Computed values

Q: What does PBEsol give for Co2Cu3 (R-3m)?
A: The D(E) averaged from about 0.2 eV below to about 0.2 eV above E_F is 0.914 states/eV per atom, the DOS spin polarization near E_F is -62.63 % and the largest local magnetic moment (spin contribution) is 1.610 Bohr magnetons.

Q: What does r2SCAN give for D023 ZrAl3?
A: The D(E) averaged from about 0.2 eV below to about 0.2 eV above E_F is 0.253 states/eV per atom and the T_m is 1941 K.
In experiments on it, the melting point is 1853 K.

Q: What does PBE give for CuMnAs (Pmm2) (-0.5% biaxial strain parallel to (001))?
A: The D(E) averaged from about 0.2 eV below to about 0.2 eV above E_F is 0.639 states/eV per atom, the DOS spin polarization near E_F is 10.70 % and the largest local magnetic moment (spin contribution) is 3.090 Bohr magnetons.
Measurements on CuMnAs (Pnma) find an ordered moment of 4.3 μB (for Mn, give or take 0.2, at 6 K, by neutron diffraction, on a single crystal of Cu₀.₉₈Mn₀.₉₆As).

Q: What does LDA give for PtNi3Ga4 (R3) (+1.5% biaxial strain parallel to (0001))?
A: The D(E) averaged from about 0.2 eV below to about 0.2 eV above E_F is 0.338 states/eV per atom.